PET-OMat-S (machine-learned potential) run on Pb3Ge2Te5 in R-3m, No. 166, -2% biaxial strain parallel to (10-10) finished: volume per atom = 31.3 A^3/atom
GGA-PBE run on 8H-SiC in P63mc, +1.5% biaxial strain in the (0001) plane finished: volume per atom = 10.8 A^3/atom [expt.: unstrained SiC (8-layer polytype, P63mc): volume 10.34 Å³/atom (diffraction)]